Computed values

MgCd2ZnS4 (space group P3m1), (11-20) face, film 8.0 angstroms in thickness; PW91; calculated VBM–CBM gap 2.49 eV
gallium bismuthide, film, in (110) orientation,, approx. thickness 11 Å, As instead of the outermost Bi; GGA-PBEsol (remark: doubtful); N(E) within ~0.2 eV of EF 0.076 states/eV per atom
Ga2AlAs3 (space group Imm2), (100) surface, 4.0 Å film; PBE+D3(BJ); electron affinity (EA) 3.52 eV
NiSi, (001) film, about 8 Å thick; rev-vdW-DF2; vacuum work function 4.70 eV
In2GaAl2As5 (space group R3m), (11-20) face, film 8.3 angstroms in thickness; GGA-PBEsol; ionization potential 5.14 eV
MAX-phase Ti2CGe, Si atom occupying a C lattice site, with 25% silicon; r²SCAN; unit-cell edge length a 3.076 angstrom; lattice parameter c 13.68 angstrom; doped-site bond distance d_avg, averaged over the 6 nearest neighbours 2.647 angstrom; relative variation of the volume per atom 5.139 %
SrCaScVO6 (space group I-4); GGA-PBEsol (remark: doubtful: the cell and its end members may not have kept one structure); enthalpy of mixing ΔH_mix from the I4/m end members Sr2ScVO6 and Ca2ScVO6 3.748 meV/atom
c-boron nitride, (110) face, film 9.0 angstroms in thickness; DFT-LDA; calculated Eg (direct) 2.565 eV; vs experimental value: BN (hexagonal (layered), P63/mmc): smallest direct gap 6.42 eV (film, 300 K, photocurrent excitation spectroscopy)
cesium silver indium chloride double perovskite (space group Fm-3m); HSE06@PBE; calculated VBM–CBM gap 2.41 eV
Ta2Nb2AsP3 (space group Pmm2); PET-MAD-S 1.6 (machine-learned potential); formation energy per atom -0.97 eV atom⁻¹
perovskite barium stannate, Rb atom occupying a Ba lattice site, site fraction 1/7; GGA-PBEsol; substitution energy E_sub 4.51 eV
In2SeS (space group P-3m1), isolated sheet, thickness 1 layer; PBE+D3 (remark: doubtful); electron affinity (EA) 4.35 eV
MgCdSn2O6 (space group R3); SevenNet-l3i5+D3(BJ) (machine-learned potential); C44 47.67 GPa; Poisson's ratio from the Hill-averaged bulk and shear moduli 0.317
BAlN2 (space group P3m1), (11-20) face, film 8.6 angstroms in thickness; PBE+D3(BJ) (remark: doubtful: it includes the strain energy of another functional's geometry); specific surface energy 1.39 J/m2
RuCuAl4 (space group R-3m), Pb atom occupying an Al lattice site (next to 1 Cu and 3 Ru), site fraction 1/16; MS2 (remark: doubtful: the average over energy may be far from the value at the Fermi level itself, and can even change the other way); N(E) within ~0.4 eV of EF 0.373 states/eV per atom
TiPd2Zn (space group P4/mmm), (110) face, film 4.6 angstroms in thickness; GGA-PBE; vacuum work function 3.90 eV
Bi2Sb2S3Te3 (space group Cm), sheet, 1 layer; r2SCAN+D3(BJ) (remark: doubtful); electron affinity (EA) 4.98 eV
ScTaFeCo (space group P4mm); GGA-PBE; calculated VBM–CBM gap 0.00 eV
titanium monoselenide (space group Pnma), (100) face, film 12.8 angstroms in thickness; DFT-LDA (remark: doubtful: the cells may differ in a second way, such as a distortion that only some of them made, so their differences needn't come from the stated change); N(E) within ~0.2 eV of EF 0.960 states/eV per atom
NiTi2 (space group Fm-3m), neutral Ti monovacancy, supercell size: 24 atoms, chemical potential limit: Ni-rich; GGA-PBEsol; energy of formation 1.47 eV
GaAl5P6 (space group Cm); GGA-PBEsol; calculated largest energy gap near the Fermi level 1.452 eV; calculated occupied-unoccupied gap 1.452 eV
Mg2SO (space group P4/mmm), Cl atom occupying a S lattice site, doped at 1 in 8, biaxially strained by +0.5% in the (001) plane; PET-MAD-S 1.6+D3(BJ) (machine-learned potential); substitution energy E_sub 0.55 eV
PbCdSe2 (space group R-3m), (11-20) face, film 8.3 angstroms in thickness; GGA-PBEsol; specific surface energy 0.37 J/m2
cesium bismuth molybdate (space group P-3m1); r²SCAN; unit-cell edge length a 6.077 angstrom; lattice parameter c 8.267 angstrom; density 4.157 g/cc; average nearest-neighbor distance ⟨dNN⟩ 1.931 angstrom; average distance d_avg from Mo to the 4 nearest atoms 1.771 angstrom
GaAlAs2 (space group P3m1), (11-20) face, film 12.0 angstroms in thickness; DFT-LDA; ionization potential 5.30 eV
Heusler MnNi2Sn (space group Fm-3m), (110) surface, 6.3 Å film; r²SCAN (remark: doubtful: it includes the strain energy of another functional's geometry); specific surface energy 1.30 J/m2
LaZn3O4 (space group P-43m); MACE-MPA-0 (machine-learned potential); formation energy per atom -1.87 eV atom⁻¹
B2 IrAl (space group Pm-3m), Ga substituting for Al, 1 in 16; PET-OMAD-S (machine-learned potential); substitution energy E_sub 1.06 eV
Ga3Al2P5 (space group Cm); HSE06@PBE; calculated largest energy gap near the Fermi level 2.194 eV; calculated occupied-unoccupied gap 2.194 eV
Ga3Al2P4As (space group Cm), (010) surface, 7.8 Å film; WC; ionization potential 5.45 eV
bcc molybdenum, (110) face, film 6.7 angstroms in thickness; GGA-PBE; vacuum work function 4.66 eV; vs experimental value: work function 4.83 eV (single crystal, (110) face, field emission Fowler-Nordheim slope)
MgCdTe2 (space group P3m1), (11-20) face, film 9.2 angstroms in thickness; PBE0@PBE; electron affinity (EA) 2.96 eV